{"compound": "Al2Sc3YN6", "space_group": "Cm", "system": "under uniaxial strain of -0.5% in the [001] direction", "method": "PBE", "effective mass of electrons [mₑ]": 0.30}
{"compound": "RhNaO2", "space_group": "Fd-3m", "method": "revPBE", "V/N [Å^3/atom]": 11.4, "expt.": "RhNaO2 (R-3m): volume = 10.75 Å³/atom (diffraction)"}
{"compound": "VWN2", "space_group": "Pmm2", "system": "at 10 GPa", "method": "PBEsol", "V/N [Å^3/atom]": 9.0}
{"compound": "Hf2CaBaO6", "space_group": "P4/mmm", "method": "PBE", "effective mass of electrons [mₑ]": 0.49}
{"compound": "zinc-blende GaN", "space_group": "F-43m", "method": "PBEsol", "remark": "doubtful: it includes the strain energy of another functional's geometry", "energy difference ΔE with respect to the wurtzite phase [meV per atom]": 6.14}
{"compound": "ZrHf2BC2", "space_group": "P3m1", "method": "LDA", "density of states within about 0.2 eV of the Fermi energy [states/eV per atom]": 0.242}
{"compound": "cubic perovskite barium zirconate", "system": "under 9 GPa", "method": "HSE06", "calculated direct band gap [eV]": 5.009, "expt.": "BaZrO3 (cubic perovskite, Pm-3m) at ambient pressure: smallest direct gap = 5.3 eV (Γ-Γ)"}
{"compound": "In3Mg", "space_group": "P4/mmm", "system": "relaxed from P4/mmm", "method": "PBEsol", "remark": "doubtful", "mean magnitude of the group velocity on the Fermi surface [10⁵ m/s]": 9.126}
{"compound": "LaTaO4", "space_group": "P-4m2", "method": "RPBE", "V/N [Å^3/atom]": 13.1, "expt.": "LaTaO4 (Cmc21): volume = 13.70 Å³/atom (diffraction)"}
{"compound": "AlMn3Pt4", "space_group": "Im-3m", "method": "PBE", "remark": "not the ground state", "density of states within about 0.2 eV of the Fermi energy [states/eV per atom]": 0.561, "spin polarization near the Fermi level [%]": -34.36, "maximum local spin moment [μB]": 3.738}
{"compound": "Ga2YN3", "space_group": "Immm", "method": "PBE", "remark": "without LO-TO splitting", "maximum zone-center phonon frequency (no LO-TO splitting) [cm-1]": 574}
{"compound": "In4Te2SeS", "space_group": "P3m1", "system": "-1% biaxial strain in the (0001) plane", "method": "PBE+D3(BJ)", "V/N [Å^3/atom]": 31.2}